Benchmark for Na2Au (I4/mcm)

### Lattice constant a
| source | value | notes |
|---|---|---|
| DFT-PBEsol | 7.28 Å | calculated |
| DFT-PBE | 7.374 Å | calculated |
| DFT (LDA) | 7.111 Å | calculated |
| expt. | 7.402 Å | Fe2B type |
| expt. | 7.417 Å | CuAl2 type |

### Lattice constant c
| source | value | notes |
|---|---|---|
| DFT-PBE | 5.67 Å | calculated |
| DFT (LDA) | 5.484 Å | calculated |
| DFT-PBEsol | 5.56 Å | calculated |
| expt. | 5.522 Å | CuAl2 type |
| expt. | 5.51 Å | CuAl2 type (C16) |
| expt. | 5.511 Å | Fe2B type |

### Volume
| source | value | notes |
|---|---|---|
| PET-OMAD-S (machine-learned potential) | 24.63 Å³/atom | calculated |
| SevenNet-l3i5 (machine-learned potential) | 26.09 Å³/atom | calculated |
| MACE-MPA-0 (machine-learned potential) | 26.04 Å³/atom | calculated |
| PBEsol+D3(BJ) | 22.72 Å³/atom | calculated |
| PET-MAD-S 1.6 (machine-learned potential) | 24.78 Å³/atom | calculated |
| AM05 | 24.97 Å³/atom | calculated |
| DFT-r2SCAN | 24.89 Å³/atom | calculated |
| DFT-PBE | 25.77 Å³/atom | calculated |
| r2SCAN+rVV10 | 24.43 Å³/atom | calculated |
| SevenNet-0 (machine-learned potential) | 25.94 Å³/atom | calculated |
| DFT (LDA) | 23.11 Å³/atom | calculated |
| DFT-PBEsol | 24.56 Å³/atom | calculated |
| revPBE | 26.93 Å³/atom | calculated |
| optB88-vdW | 25.22 Å³/atom | calculated |
| expt. | 25.31 Å³/atom | diffraction |